With rigid-ion Morse (force field), we obtain for Mg4GeSiO8 [P3m1] (remark: without LO-TO splitting) a highest zone-center phonon of 887 cm⁻¹.
With revPBE, we obtain for TiTaN2 [P4/mmm] (+2.4% biaxial strain in the (001) plane, other dimensions held) (remark: without LO-TO splitting) a highest zone-center phonon of 499 cm⁻¹.
With PBE+D3(BJ), we obtain for CdI2-type tin(IV) selenide (remark: without LO-TO splitting) a highest zone-center phonon of 240 cm⁻¹.
With GGA-PBEsol, we obtain for Ge5C3 [P-43m] (remark: without LO-TO splitting) a highest zone-center phonon of 609 cm⁻¹.
Calculations on CoCaCl5 [C2/c] with PET-OMat-S (machine-learned potential) (remark: without LO-TO splitting) yield a highest zone-center phonon of 330 cm⁻¹.
Calculations on MgSe2O5 [C2/c] with GGA-PBEsol (remark: without LO-TO splitting) yield a highest zone-center phonon of 851 cm⁻¹.
With MACE-MPA-0 (machine-learned potential), we obtain for PbSnFe2 [P-6m2] (remark: without LO-TO splitting) a highest zone-center phonon of 201 cm⁻¹.
With GGA-PBEsol, we obtain for an atomically thin sheet of vanadium diselenide (remark: without LO-TO splitting) a highest zone-center phonon of 351 cm⁻¹.
Measurements on GaAs (P63mc) find a highest zone-centre phonon of 267 cm⁻¹ (nanostructure, Raman scattering at room temperature). With RPBE, we obtain for wurtzite gallium(III) arsenide (remark: without LO-TO splitting) a highest zone-center phonon of 249 cm⁻¹.
Experimentally, unstrained MgO (rocksalt, Fm-3m) has a highest zone-centre phonon of 396 cm⁻¹ (single crystal, 300 K, infrared spectroscopic ellipsometry). Calculations on B3 magnesia (on the lattice of ZnO) with GGA-PBEsol (remark: without LO-TO splitting) yield a highest zone-center phonon of 508 cm⁻¹.
With SevenNet-0+D3(BJ) (machine-learned potential), we obtain for HfSiN2O [Cc] (remark: without LO-TO splitting) a highest zone-center phonon of 985 cm⁻¹.
Calculations on MoTaC2 [P-3m1] with r²SCAN (remark: without LO-TO splitting) yield a highest zone-center phonon of 649 cm⁻¹.
As measured, SiO2 (P41212) at ambient pressure has a highest zone-centre phonon of 1196 cm⁻¹ (powder, infrared spectroscopy). With PET-OMat-S (machine-learned potential), we obtain for low cristobalite (silicon dioxide) (at 6 GPa) (remark: without LO-TO splitting) a highest zone-center phonon of 1127 cm⁻¹.
In the lab, unstrained C (diamond, Fd-3m) shows a highest zone-centre phonon of 1332 cm⁻¹ (single crystal, T2g, Raman). Calculations on hexagonal diamond (carbon) (+2% biaxial strain in the (0001) plane, other dimensions held) with MACE-MPA-0 (machine-learned potential) (remark: without LO-TO splitting) yield a highest zone-center phonon of 1205 cm⁻¹.
Experiment gives unstrained SiC (3-layer polytype, F-43m) a highest zone-centre phonon of 795 cm⁻¹ (Raman). Calculations on 4H-SiC [P63mc] (+1.5% biaxial strain in the (0001) plane) with non-SCC DFTB (tight binding) (remark: without LO-TO splitting) yield a highest zone-center phonon of 776 cm⁻¹.
Calculations on potassium tellurite [P-3] (-4.5% biaxial strain in the (0001) plane, other dimensions held) with GGA-PBEsol (remark: without LO-TO splitting) yield a highest zone-center phonon of 765 cm⁻¹.
Calculations on Ni4Ir2FeGe [P4/mmm] with MACE-MPA-0 (machine-learned potential) (remark: without LO-TO splitting) yield a highest zone-center phonon of 240 cm⁻¹.
With GGA-PBEsol, we obtain for rock-salt LaAs [Fm-3m] (+0.5% uniaxial strain along [110]) (remark: without LO-TO splitting) a highest zone-center phonon of 131 cm⁻¹.
Experimentally, BN (hexagonal, AA' stacking, P63/mmc) has a highest zone-centre phonon of 1366 cm⁻¹ (Raman spectroscopy). With PET-MAD-S 1.6+D3(BJ) (machine-learned potential), we obtain for w-BN [P63mc] (remark: without LO-TO splitting) a highest zone-center phonon of 1151 cm⁻¹.
With DFT-LDA, we obtain for ordered Ga0.5Al0.5As [Pmc21] (remark: without LO-TO splitting) a highest zone-center phonon of 367 cm⁻¹.
With GGA-PBE, we obtain for an atomically thin sheet of bismuth trisulfide (on the lattice of Bi2Se3) (remark: without LO-TO splitting) a highest zone-center phonon of 236 cm⁻¹.
With SevenNet-0 (machine-learned potential), we obtain for TiSnO2S [P4/mmm] (remark: without LO-TO splitting) a highest zone-center phonon of 351 cm⁻¹.
Experiment gives GaP (F-43m) a highest zone-centre phonon of 364.8 cm⁻¹ (far-infrared ellipsometry). Calculations on zinc blende gallium(III) phosphide [F-43m] with GFN1-xTB (tight binding) (remark: without LO-TO splitting) yield a highest zone-center phonon of 300 cm⁻¹.
With SevenNet-l3i5 (machine-learned potential), we obtain for VWN2 [Pmm2] (remark: without LO-TO splitting) a highest zone-center phonon of 634 cm⁻¹.